DFT results

Formula & Symmetry & Case & Functional & Remark & Result & measured \\
\hline
tetragonal Nb8Au & No. 139 & (1 0 0) surface, slab thickness = 14.5 Å & SOGGA & doubtful: it includes the strain energy of another functional's geometry & E_surf 3.19 J m⁻² & - \\
Sr4O3F2 & C2/m & - & r2SCAN & doubtful & harmonic mean of the directional hole effective masses 2.185 m₀ & - \\
La5TlSeS3 & Cm & - & PET-MAD-S 1.6 (machine-learned potential) & - & volume 27.9 Å³/atom & - \\
orthorhombic Zr2TiPt4Si4 & No. 71 & - & PET-OMat-S (machine-learned potential) & - & volume 16.3 Å³/atom & - \\
orthorhombic nickel monosilicide (NiSi) & No. 59 & C_Si defect, 1/16 substitution & LDA & - & electronic density of states near the Fermi level (within about 0.4 eV) 0.292 states/eV per atom & - \\
trigonal TaCrN & No. 157 & C_N defect (site 2 of 2), 1/9 substitution & PBEsol & - & electronic density of states near the Fermi level (within about 0.4 eV) 0.694 states/eV per atom & - \\
tetragonal Sr2PdNi3Sn4 & No. 115 & neutral V_Sr defect, 30-atom supercell, referenced to the pure elements & PBEsol & - & ΔE_f 3.50 eV & - \\
trigonal Y3Rh2AuIn3 & No. 157 & neutral Au_Rh defect, 27-atom supercell & r2SCAN & - & electronic density of states near the Fermi level (within about 0.4 eV) 0.588 states/eV per atom & - \\
alpha-As2Te3 & C2/m & V substituting for As (6-fold site), 1 in 12 & rVV10 & - & total magnetization of the cell 2 Bohr magnetons; maximum local spin moment 1.948 Bohr magnetons & - \\
rhombohedral indium gallium zinc oxide (InGaZnO4) & No. 160 & Li_Ga defect, 1/7 substitution & WC & - & computed widest DOS gap near the Fermi level E_F 1.443 eV; computed E_LUMO − E_HOMO 0.000 eV & undoped InGaZnO4 (R-3m): band gap 3.27 eV (powder, optical gap) \\
Sc3MnAl3Si2 & P-62m & (10-10) surface, 5.7 Å film & r2SCAN & not the ground state & electronic density of states near the Fermi level (within about 0.2 eV) 0.470 states/eV per atom; electron spin polarization in an energy window around E_F -30.60 %; maximum local spin moment 3.203 Bohr magnetons & - \\
rhombohedral NaYTl2Cl6 & No. 148 & (11-20) surface, slab thickness = 11.3 Å & HSE06 & - & CBM depth below vacuum 2.78 eV & - \\
trigonal AsP & No. 156 & neutral V_As defect, 36-atom cell, As-rich growth conditions & SCAN+rVV10 & doubtful: it includes the strain energy of another functional's geometry & ΔE_f 2.30 eV & - \\
trigonal NiRhF6 & No. 149 & neutral H_i defect, 24-atom supercell & r²SCAN+rVV10 & - & total magnetization of the cell 8 Bohr magnetons; maximum local spin moment 1.805 Bohr magnetons & - \\
cubic TaV2Ru & No. 216 & (1 1 0) surface, slab thickness = 4.3 Å & TM & doubtful: it includes the strain energy of another functional's geometry & E_surf 3.05 J m⁻² & - \\
orthorhombic Ga5As3Se3 & No. 25 & - & DD-RSH-CAM & - & computed widest DOS gap near the Fermi level E_F 1.544 eV; computed E_LUMO − E_HOMO 1.544 eV & Ga2.5As1.5Se1.5 (alloy, sphalerite, F-43m): band gap 1.6 eV (conductivity and Hall vs temperature) \\
monoclinic Ge2N2O & No. 8 & Na_Ge defect, 1/12 substitution & LDA & - & total magnetization of the cell 3 Bohr magnetons; maximum local spin moment 0.281 Bohr magnetons & - \\
ScCo2Sn & P4/mmm & - & HSE06 & - & computed band gap E_g 0.00 eV & - \\
orthorhombic IrRuCo2Ni4Al8 & No. 42 & - & PBEsol & - & crystallographic density D_x 7.402 g/cm3; mean distance to the closest neighbouring atom 2.471 Å; unit cell dimension a 5.835 Å; lattice parameter b 8.144 Å; lattice parameter c 16.27 Å; avg. distance from Ru to its 8 NNs 2.519 Å & - \\
orthorhombic Hf3Pt2PdZnIn2 & No. 38 & (0 1 0) surface, slab thickness = 19.3 Å & vdW-DF-cx & - & work function 4.06 eV & - \\
orthorhombic RaMnN3 & No. 63 & - & r2SCAN & - & electronic density of states near the Fermi level (within about 0.4 eV) 0.404 states/eV per atom & - \\
TaPt & P4/nmm & (110) surface, 11.8 Å film & LDA & doubtful: it includes the strain energy of another functional's geometry & E_surf 2.54 J m⁻² & - \\
hexagonal Ta2Nb2MoP5 & No. 187 & Pb_Ta defect, 1/6 substitution & r2SCAN & - & substitutional energy 5.61 eV & - \\
trigonal IrCo3Ni2 & No. 156 & (11-20) surface, slab thickness = 5.1 Å & HSE06 & doubtful: the run may have ended in a false, metastable or unconverged electronic or spin state & maximum local spin moment 2.209 Bohr magnetons & - \\
orthorhombic Zr6Zn5In & No. 71 & (0 0 1) surface, slab thickness = 6.5 Å & HSE06 & doubtful: it includes the strain energy of another functional's geometry & E_surf 1.76 J m⁻² & - \\
Mo3Te4 & R-3 & S substituting for Te (3-fold site), 1 in 16 & LDA & doubtful: it includes the strain energy of another functional's geometry & substitutional energy -1.03 eV & - \\
TiRuO3 & P21/m & (001) surface, 13.4 Å film & HSE06 & - & ionization potential (IP) 6.19 eV & - \\
tetragonal RuCu3Zn4 & No. 123 & neutral Ru_Zn defect, 32-atom supercell & HISS & - & electronic density of states near the Fermi level (within about 0.4 eV) 0.260 states/eV per atom & - \\
orthorhombic LiAlSnSe4 & No. 74 & - & PBEsol & - & volume 22.9 Å³/atom & - \\
Mn2AuN & R-3m & neutral N vacancy, 28-atom cell, from the pure elements & MACE-MPA-0 (machine-learned potential) & - & ΔE_f 1.21 eV & - \\
Rh3Pt7 & - & (100) surface slab, film thickness ~14 Å, {110}-oriented with respect to the parent cubic axes, Au in place of the outermost Pt & PBEsol & - & electronic density of states near the Fermi level (within about 0.2 eV) 1.760 states/eV per atom & - \\
monoclinic LaMnF5 & No. 15 & - & HSE06 & not the ground state & unit cell dimension a 9.516 Å; lattice parameter b 6.988 Å; lattice parameter c 8.060 Å & - \\